We ran DFT-PBE on cubic BaSrHfTiO6 (space group F-43m) and found that its cell parameter a is 8.155 angstrom, its density ρ is 6.703 g/cm³ and its mean nearest-neighbor separation is 2.179 angstrom.

We ran DFT (LDA) on Ba3Sn2 (space group P43212) (-1.5% uniaxial strain along [001], other dimensions held) and found that its harmonic mean of the directional hole effective masses is 0.785 m0, its total energy per atom referenced to zero strain is 1.868 meV per atom and its uniaxial stress σ (positive in tension) is -1.004 GPa.

We ran DFT-PBE on rhombohedral PtCoOSe (space group R3m) (-1.5% [11-20] uniaxial strain) and found that its atomic volume is 14.1 Å3/atom.

When cubic Ni-Cu-Sn compound Ni2CuSn (space group Pm-3m) is calculated with DFT-PBE, the formation energy from the elements is -0.03 eV atom⁻¹.

When cubic hafnium scandium nitride (HfSc3N4) (space group Pm-3m) (-1.5% [001] uniaxial strain) is calculated with DFT-PBE (remark: without LO-TO splitting), the highest Γ-point phonon frequency is 547 cm-1.

We ran EAM (force field) on orthorhombic Ti-Mo-Al compound Ti3MoAl8 (space group Imm2) (-1% [100] uniaxial strain) and found that its atomic volume is 17.0 Å3/atom.

When cubic AlB3N4 (space group P-43m) is calculated with DFT-PBEsol, the theoretical smallest valence-to-conduction band gap at the same k-point is 3.434 eV.

When rhombohedral molybdenum antimonide (Mo3Sb2) (space group R-3m) is calculated with DFT-PBE, the atomic volume is 19.8 Å3/atom.

When orthorhombic InCuOTe (space group Pmm2) is calculated with DFT-PBEsol, the average DOS within approximately ±0.2 eV of the Fermi level is 0.308 states/eV per atom and the average Fermi velocity is 4.317 10⁵ m/s.

We ran HSE03 on tetragonal K2ZnH2Br2 (space group P4/mmm) and found that its theoretical smallest valence-to-conduction band gap at the same k-point is 3.752 eV.

When monoclinic Ge4NF4Cl (space group Cm) is calculated with rVV10, the me* is 0.60 m0.

We ran rVV10 on rhombohedral iridium cobalt silicide (IrCo3Si4) (space group R3) (remark: without LO-TO splitting) and found that its highest Γ-point phonon frequency is 414 cm-1.

We ran DFT-PBE on monoclinic ordered CuCl0.25I0.75 (space group Cm) and found that its harmonic mean of the directional hole effective masses is 0.498 m0.

When trigonal HfSeS (space group P-3m1) ((0001) plane strained biaxially by +3%, remaining dimensions unchanged) is calculated with PET-MAD-S 1.6+D3(BJ) (machine-learned potential), the total energy per atom referenced to zero strain is 19.24 meV per atom and the average in-plane stress (tensile positive) is 4.098 GPa.

We ran DFT-PBE on hexagonal BaBPF10 (space group P-62m) (+1% equibiaxial strain in (0001)) and found that its cell parameter a is 10.71 angstrom, its lattice parameter c is 6.161 angstrom, its density ρ is 3.005 g/cm³, its mean nearest-neighbor separation is 1.634 angstrom, its shortest Ba–neighbor distance in the first coordination shell is 2.673 angstrom and its distance from Ba to its farthest first-shell neighbor is 3.029 angstrom. In experiments on unstrained BaBPF10 (P-62m), a = 10.225, c = 6.154 Å (single crystal, 200 K, single-crystal X-ray diffraction).

When cubic SrRuO3 (space group Pm-3m) is calculated with DFT-PBE (remark: not the ground state), the atomic volume is 12.6 Å3/atom. Experimentally, SrRuO3 (Pnma) has a volume of 12.08 Å³/atom (diffraction).